DFT results

Q: What does r2SCAN meta-GGA give for the silver mercury gallium telluride AgHg2GaTe4 (space group I-42m, #121) (in the AgCd2GaTe4 lattice) (remark: doubtful: the gap is so narrow that the bands may be crossed or inverted)?
A: The computed minimum direct band gap is 0.142 eV.

Q: What does r2SCAN+rVV10 give for MnCd2I5Cl (space group Cm, #8) (+3% strain applied along the [100] axis) (remark: without LO-TO splitting)?
A: The highest phonon wavenumber at q = 0 (without LO–TO splitting) is 190 1/cm.

Task: estimate the HSE06 hybrid DFT result for Ba2CdWO6 (space group I4/m) (at 2 GPa) (remark: without LO-TO splitting).
Answer: highest phonon wavenumber at q = 0 (without LO–TO splitting) 860 1/cm
Experimentally, Ba2CdWO6 (Fm-3m) at ambient pressure has a highest zone-centre phonon of 845 cm⁻¹ (powder, Raman).

Task: estimate the DFT (PBEsol) result for SnGeSi2O8 (space group Cmm2, #35).
Answer: static dielectric constant 14.8

Q: What does HSE06 hybrid DFT give for CdMgZnS3 (space group Cc) (remark: doubtful: it includes the strain energy of another functional's geometry)?
A: The mixing energy relative to CdZn2S3 and CdMg2S3 in the Cc structure is 2.386 meV per atom.

Task: estimate the r2SCAN meta-GGA result for SnSi4O9 (space group C2, #5).
Answer: lowest ω_opt(Γ) (< 0 if imaginary) 70.38 1/cm, mean high-frequency relative permittivity 3.308 and mean long-wavelength refractive index 1.819

Q: What does optB88-vdW give for InCdIr4Sr4Si2 (space group I4mm, #107)?
A: The computed band gap Eg is 0.00 eV.

Task: estimate the PET-OMAD-S (machine-learned potential) result for BeO (space group P63/m).
Answer: C44 96.10 GPa, VRH Poisson's ratio 0.263, isotropic aggregate VP 10.79 km s⁻¹, shear sound speed (polycrystalline) 6.114 km s⁻¹ and Debye temperature derived from elastic moduli 1006 K
Experimentally, BeO (P63mc) has a Poisson's ratio of 0.26 (ceramic) and a transverse speed of sound of 7.3 km/s. Experimentally, BeO (hexagonal, P63mc) has a Debye temperature of 1260 K. Experimentally, BeO (wurtzite, P63mc) has a longitudinal speed of sound of 12.391 km/s (298 K, Hill average of single-crystal elastic constants, ultrasonic pulse).